Computed values

Compound  Symmetry  System  Method  Result  experiment
ThAu2Al2  I4/mmm  element: Au  PBEsol, harmonic  lowest non-acoustic phonon frequency at Γ using the PBEsol functional (negative values denote imaginary modes) 60 cm⁻¹; PBEsol wavenumber of the highest mode at q = 0 with no LO-TO correction 306 cm⁻¹; lowest phonon frequency at cell-doubling q-points (PBEsol, negative if imaginary) 45 cm⁻¹; GGA-PBEsol frequency of the leading phonon instability (negative, 0 if absent) 0 cm⁻¹; maximum phonon frequency (PBEsol) 321 cm⁻¹; centroid of the PBEsol phonon density of states 159 cm⁻¹  -
Ti2MoAl  Fm-3m, #225  -  PBEsol, harmonic  lowest non-acoustic phonon frequency at Γ using the PBEsol functional (negative values denote imaginary modes) 167 cm⁻¹; PBEsol wavenumber of the highest mode at q = 0 with no LO-TO correction 340 cm⁻¹; lowest phonon frequency at cell-doubling q-points (PBEsol, negative if imaginary) 127 cm⁻¹; GGA-PBEsol frequency of the leading phonon instability (negative, 0 if absent) 0 cm⁻¹; maximum phonon frequency (PBEsol) 365 cm⁻¹; centroid of the PBEsol phonon density of states 222 cm⁻¹  -
NaAlF4 (sodium tetrafluoroaluminate)  Cmcm, #63  -  PBEsol, harmonic  lowest non-acoustic phonon frequency at Γ using the PBEsol functional (negative values denote imaginary modes) 33 cm⁻¹; PBEsol wavenumber of the highest mode at q = 0 with no LO-TO correction 670 cm⁻¹; lowest phonon frequency at cell-doubling q-points (PBEsol, negative if imaginary) -25 cm⁻¹; GGA-PBEsol frequency of the leading phonon instability (negative, 0 if absent) -25 cm⁻¹; maximum phonon frequency (PBEsol) 731 cm⁻¹  -
Ru2ZnSi  Fm-3m, #225  element: Zn  PBEsol, harmonic  lowest non-acoustic phonon frequency at Γ using the PBEsol functional (negative values denote imaginary modes) 171 cm⁻¹; PBEsol wavenumber of the highest mode at q = 0 with no LO-TO correction 292 cm⁻¹; lowest phonon frequency at cell-doubling q-points (PBEsol, negative if imaginary) 105 cm⁻¹; GGA-PBEsol frequency of the leading phonon instability (negative, 0 if absent) 0 cm⁻¹; maximum phonon frequency (PBEsol) 308 cm⁻¹; centroid of the PBEsol phonon density of states 204 cm⁻¹  -
WNiIr2  Cmcm, #63  element: Ni  PBEsol, harmonic  lowest non-acoustic phonon frequency at Γ using the PBEsol functional (negative values denote imaginary modes) 91 cm⁻¹; PBEsol wavenumber of the highest mode at q = 0 with no LO-TO correction 230 cm⁻¹; lowest phonon frequency at cell-doubling q-points (PBEsol, negative if imaginary) 68 cm⁻¹; GGA-PBEsol frequency of the leading phonon instability (negative, 0 if absent) 0 cm⁻¹; maximum phonon frequency (PBEsol) 250 cm⁻¹; centroid of the PBEsol phonon density of states 160 cm⁻¹  -
Li2Be2O3  C2/m, #12  -  PBEsol, harmonic  lowest non-acoustic phonon frequency at Γ using the PBEsol functional (negative values denote imaginary modes) 217 cm⁻¹; PBEsol wavenumber of the highest mode at q = 0 with no LO-TO correction 889 cm⁻¹; lowest phonon frequency at cell-doubling q-points (PBEsol, negative if imaginary) 74 cm⁻¹; GGA-PBEsol frequency of the leading phonon instability (negative, 0 if absent) 0 cm⁻¹; maximum phonon frequency (PBEsol) 1043 cm⁻¹; centroid of the PBEsol phonon density of states 511 cm⁻¹  -
Ra3BaI8  Pm-3m, #221  -  PBEsol, harmonic  lowest non-acoustic phonon frequency at Γ using the PBEsol functional (negative values denote imaginary modes) 36 cm⁻¹; PBEsol wavenumber of the highest mode at q = 0 with no LO-TO correction 86 cm⁻¹; lowest phonon frequency at cell-doubling q-points (PBEsol, negative if imaginary) 20 cm⁻¹; GGA-PBEsol frequency of the leading phonon instability (negative, 0 if absent) 0 cm⁻¹; maximum phonon frequency (PBEsol) 107 cm⁻¹; centroid of the PBEsol phonon density of states 62 cm⁻¹  -
BiTh2N2  I4/mmm, #139  element: Bi  PBEsol, harmonic  lowest non-acoustic phonon frequency at Γ using the PBEsol functional (negative values denote imaginary modes) 56 cm⁻¹; PBEsol wavenumber of the highest mode at q = 0 with no LO-TO correction 547 cm⁻¹; lowest phonon frequency at cell-doubling q-points (PBEsol, negative if imaginary) 28 cm⁻¹; GGA-PBEsol frequency of the leading phonon instability (negative, 0 if absent) 0 cm⁻¹; maximum phonon frequency (PBEsol) 653 cm⁻¹; centroid of the PBEsol phonon density of states 246 cm⁻¹  -
Li2ScCuSb2  P3m1, #156  element: Sb  PBEsol, harmonic  lowest non-acoustic phonon frequency at Γ using the PBEsol functional (negative values denote imaginary modes) 87 cm⁻¹; PBEsol wavenumber of the highest mode at q = 0 with no LO-TO correction 438 cm⁻¹; lowest phonon frequency at cell-doubling q-points (PBEsol, negative if imaginary) 53 cm⁻¹; GGA-PBEsol frequency of the leading phonon instability (negative, 0 if absent) 0 cm⁻¹; maximum phonon frequency (PBEsol) 450 cm⁻¹; centroid of the PBEsol phonon density of states 197 cm⁻¹  -
hexagonal YAlO3  P63/mmc  at: M  PBEsol, harmonic  lowest non-acoustic phonon frequency at Γ using the PBEsol functional (negative values denote imaginary modes) 112 cm⁻¹; PBEsol wavenumber of the highest mode at q = 0 with no LO-TO correction 849 cm⁻¹; lowest phonon frequency at cell-doubling q-points (PBEsol, negative if imaginary) -107 cm⁻¹; GGA-PBEsol frequency of the leading phonon instability (negative, 0 if absent) -115 cm⁻¹; maximum phonon frequency (PBEsol) 849 cm⁻¹; frequency of the softest M-point phonon calculated with PBEsol (negative if unstable) -107 cm⁻¹  -
NeIr4P12  Im-3, #204  element: Ne  PBEsol, harmonic  lowest non-acoustic phonon frequency at Γ using the PBEsol functional (negative values denote imaginary modes) 146 cm⁻¹; PBEsol wavenumber of the highest mode at q = 0 with no LO-TO correction 478 cm⁻¹; lowest phonon frequency at cell-doubling q-points (PBEsol, negative if imaginary) 105 cm⁻¹; GGA-PBEsol frequency of the leading phonon instability (negative, 0 if absent) 0 cm⁻¹; maximum phonon frequency (PBEsol) 516 cm⁻¹; centroid of the PBEsol phonon density of states 305 cm⁻¹  -
Li5Ca  P6/mmm, #191  element: Ca  PBEsol, harmonic  lowest non-acoustic phonon frequency at Γ using the PBEsol functional (negative values denote imaginary modes) -34 cm⁻¹; PBEsol wavenumber of the highest mode at q = 0 with no LO-TO correction 376 cm⁻¹; lowest phonon frequency at cell-doubling q-points (PBEsol, negative if imaginary) -71 cm⁻¹; GGA-PBEsol frequency of the leading phonon instability (negative, 0 if absent) -71 cm⁻¹; maximum phonon frequency (PBEsol) 400 cm⁻¹  -
PbBr2  Fm-3m  -  PBEsol, harmonic  lowest non-acoustic phonon frequency at Γ using the PBEsol functional (negative values denote imaginary modes) 56 cm⁻¹; PBEsol wavenumber of the highest mode at q = 0 with no LO-TO correction 115 cm⁻¹; lowest phonon frequency at cell-doubling q-points (PBEsol, negative if imaginary) 25 cm⁻¹; GGA-PBEsol frequency of the leading phonon instability (negative, 0 if absent) 0 cm⁻¹; maximum phonon frequency (PBEsol) 132 cm⁻¹; centroid of the PBEsol phonon density of states 73 cm⁻¹  -
MgNbC2O5  C2/m  -  PBEsol, harmonic  lowest non-acoustic phonon frequency at Γ using the PBEsol functional (negative values denote imaginary modes) -8 cm⁻¹; PBEsol wavenumber of the highest mode at q = 0 with no LO-TO correction 1832 cm⁻¹; lowest phonon frequency at cell-doubling q-points (PBEsol, negative if imaginary) -9 cm⁻¹; GGA-PBEsol frequency of the leading phonon instability (negative, 0 if absent) -9 cm⁻¹; maximum phonon frequency (PBEsol) 1834 cm⁻¹  -
NaLi3F4  R-3m, #166  -  PBEsol, harmonic  lowest non-acoustic phonon frequency at Γ using the PBEsol functional (negative values denote imaginary modes) 117 cm⁻¹; PBEsol wavenumber of the highest mode at q = 0 with no LO-TO correction 589 cm⁻¹; lowest phonon frequency at cell-doubling q-points (PBEsol, negative if imaginary) 61 cm⁻¹; GGA-PBEsol frequency of the leading phonon instability (negative, 0 if absent) 0 cm⁻¹; maximum phonon frequency (PBEsol) 599 cm⁻¹; centroid of the PBEsol phonon density of states 285 cm⁻¹  -
PdGeS  P213, #198  -  PBEsol, harmonic  lowest non-acoustic phonon frequency at Γ using the PBEsol functional (negative values denote imaginary modes) 110 cm⁻¹; PBEsol wavenumber of the highest mode at q = 0 with no LO-TO correction 329 cm⁻¹; lowest phonon frequency at cell-doubling q-points (PBEsol, negative if imaginary) 73 cm⁻¹; GGA-PBEsol frequency of the leading phonon instability (negative, 0 if absent) 0 cm⁻¹; maximum phonon frequency (PBEsol) 340 cm⁻¹; centroid of the PBEsol phonon density of states 213 cm⁻¹  -
VCuBe4  P-3m1, #164  -  PBEsol, harmonic  lowest non-acoustic phonon frequency at Γ using the PBEsol functional (negative values denote imaginary modes) 156 cm⁻¹; PBEsol wavenumber of the highest mode at q = 0 with no LO-TO correction 813 cm⁻¹; lowest phonon frequency at cell-doubling q-points (PBEsol, negative if imaginary) 107 cm⁻¹; GGA-PBEsol frequency of the leading phonon instability (negative, 0 if absent) 0 cm⁻¹; maximum phonon frequency (PBEsol) 813 cm⁻¹; centroid of the PBEsol phonon density of states 409 cm⁻¹  -
LaAlGe (lanthanum aluminum germanide)  I41md, #109  element: Ge  PBEsol, harmonic  lowest non-acoustic phonon frequency at Γ using the PBEsol functional (negative values denote imaginary modes) 73 cm⁻¹; PBEsol wavenumber of the highest mode at q = 0 with no LO-TO correction 360 cm⁻¹; lowest phonon frequency at cell-doubling q-points (PBEsol, negative if imaginary) 63 cm⁻¹; GGA-PBEsol frequency of the leading phonon instability (negative, 0 if absent) 0 cm⁻¹; maximum phonon frequency (PBEsol) 360 cm⁻¹; centroid of the PBEsol phonon density of states 174 cm⁻¹  highest zone-centre phonon = 353 cm⁻¹ (body-centred tetragonal, single crystal, 300 K, polarised Raman)
BaPtSb  P-6m2, #187  element: Pt  PBEsol, harmonic  lowest non-acoustic phonon frequency at Γ using the PBEsol functional (negative values denote imaginary modes) 57 cm⁻¹; PBEsol wavenumber of the highest mode at q = 0 with no LO-TO correction 181 cm⁻¹; lowest phonon frequency at cell-doubling q-points (PBEsol, negative if imaginary) 36 cm⁻¹; GGA-PBEsol frequency of the leading phonon instability (negative, 0 if absent) 0 cm⁻¹; maximum phonon frequency (PBEsol) 186 cm⁻¹; centroid of the PBEsol phonon density of states 92 cm⁻¹  -
TiIr2Zn  Fm-3m, #225  element: Zn  PBEsol, harmonic  lowest non-acoustic phonon frequency at Γ using the PBEsol functional (negative values denote imaginary modes) 168 cm⁻¹; PBEsol wavenumber of the highest mode at q = 0 with no LO-TO correction 249 cm⁻¹; lowest phonon frequency at cell-doubling q-points (PBEsol, negative if imaginary) 84 cm⁻¹; GGA-PBEsol frequency of the leading phonon instability (negative, 0 if absent) 0 cm⁻¹; maximum phonon frequency (PBEsol) 331 cm⁻¹; centroid of the PBEsol phonon density of states 180 cm⁻¹  -
LiZnGa  P-6m2, #187  -  PBEsol, harmonic  lowest non-acoustic phonon frequency at Γ using the PBEsol functional (negative values denote imaginary modes) 61 cm⁻¹; PBEsol wavenumber of the highest mode at q = 0 with no LO-TO correction 295 cm⁻¹; lowest phonon frequency at cell-doubling q-points (PBEsol, negative if imaginary) 41 cm⁻¹; GGA-PBEsol frequency of the leading phonon instability (negative, 0 if absent) 0 cm⁻¹; maximum phonon frequency (PBEsol) 377 cm⁻¹; centroid of the PBEsol phonon density of states 182 cm⁻¹  -
BaCu4Se3  Cmcm  element: Cu  PBEsol, harmonic  lowest non-acoustic phonon frequency at Γ using the PBEsol functional (negative values denote imaginary modes) 35 cm⁻¹; PBEsol wavenumber of the highest mode at q = 0 with no LO-TO correction 285 cm⁻¹; lowest phonon frequency at cell-doubling q-points (PBEsol, negative if imaginary) -8 cm⁻¹; maximum phonon frequency (PBEsol) 291 cm⁻¹  -
Cs2KNaTe2  Cmcm  element: Cs  PBEsol, harmonic  lowest non-acoustic phonon frequency at Γ using the PBEsol functional (negative values denote imaginary modes) 30 cm⁻¹; PBEsol wavenumber of the highest mode at q = 0 with no LO-TO correction 183 cm⁻¹; lowest phonon frequency at cell-doubling q-points (PBEsol, negative if imaginary) 19 cm⁻¹; GGA-PBEsol frequency of the leading phonon instability (negative, 0 if absent) 0 cm⁻¹; maximum phonon frequency (PBEsol) 192 cm⁻¹; centroid of the PBEsol phonon density of states 77 cm⁻¹  -
hexagonal LiZnSb  P63mc  element: Sb  PBEsol, harmonic  lowest non-acoustic phonon frequency at Γ using the PBEsol functional (negative values denote imaginary modes) 63 cm⁻¹; PBEsol wavenumber of the highest mode at q = 0 with no LO-TO correction 262 cm⁻¹; lowest phonon frequency at cell-doubling q-points (PBEsol, negative if imaginary) 20 cm⁻¹; GGA-PBEsol frequency of the leading phonon instability (negative, 0 if absent) 0 cm⁻¹; maximum phonon frequency (PBEsol) 282 cm⁻¹; centroid of the PBEsol phonon density of states 153 cm⁻¹  -